At the r²SCAN level, Zr2Cu4Te5S [#8] shows a volume of 24.5 Å³/atom.
At the PET-OMat-S (machine-learned potential) level, Cr5CsSe8 [#12] (at 0.5 gigapascals) shows a volume of 22.4 Å³/atom.
In experiments on In2S3 (R-3c), the volume is 21.83 Å³/atom (diffraction). According to rev-vdW-DF2, In2S3 (diindium trisulfide) [#166] has a volume of 22.5 Å³/atom.
At the LDA level, ZnInCaSi2 [#119] shows a volume of 19.9 Å³/atom.
At the LDA level, CuNi5 [#187] (-0.75% (0001) biaxial strain) shows a volume of 10.1 Å³/atom.
At the SevenNet-l3i5 (machine-learned potential) level, UKCsBr6 [#216] (+0.5% (111) biaxial strain) shows a volume of 40.6 Å³/atom.
At the HSE level, GaFeCr2N [#123] (remark: doubtful) shows a volume of 13.3 Å³/atom.
At the rev-vdW-DF2 level, Pt2PbS3Se3 [#8] shows a volume of 22.3 Å³/atom.
According to GGA-PBEsol, Mg2Pt9Ir [P4/mmm] has a volume of 14.9 Å³/atom.
Experimentally, PbO (P4/nmm) has a volume of 19.67 Å³/atom (182 K, diffraction). According to LDA, PbO (plumbous oxide) [#225] has a volume of 16.7 Å³/atom.
According to PET-OMat-S (machine-learned potential), UBiTe [P4/nmm] (+2% biaxial strain in the (001) plane) has a volume of 30.7 Å³/atom.
According to SevenNet-0 (machine-learned potential), Pd6FeSb [#123] (+3% (001) biaxial strain) has a volume of 15.9 Å³/atom.
According to MACE-MPA-0 (machine-learned potential), Pd5MnSb [#123] has a volume of 17.1 Å³/atom.
At the r²SCAN level, Cu7W6 [#166] shows a volume of 13.2 Å³/atom.
At the LDA level, Li6PO5Cl [#216] shows a volume of 10.4 Å³/atom.
According to HSE, Ti2Mo8AlNi [P-1] (at 9 GPa) has a volume of 14.5 Å³/atom.
According to r²SCAN, Al6CrZr [#123] (remark: doubtful) has a volume of 16.1 Å³/atom.
At the GGA-PBEsol level, Mo4W2Nb3 [#164] shows a volume of 16.0 Å³/atom.
According to LDA, CoBa4 [#221] has a volume of 37.8 Å³/atom.
When unstrained BaMoO4 (I41/a) is measured, the volume is 16.67 Å³/atom (298 K, diffraction). According to GGA-PBEsol, scheelite-type BaMoO4 [I41/a] (-1.5% biaxial strain in the (001) plane) has a volume of 16.2 Å³/atom.
When unstrained Co2Ta (Fd-3m) is measured, the volume is 12.59 Å³/atom (diffraction). According to r²SCAN, C14 Co2Ta [#194] (+0.5% (0001) biaxial strain) has a volume of 12.4 Å³/atom.
At the r²SCAN level, PdZr2Si2 [#71] (+1% axial strain in the [010] direction) shows a volume of 17.1 Å³/atom.
According to r²SCAN, AlGaCu2O4 [#164] (+0.8% (0001) biaxial strain) has a volume of 10.6 Å³/atom.
According to HSE, InFe2Y2 [#65] has a volume of 20.7 Å³/atom.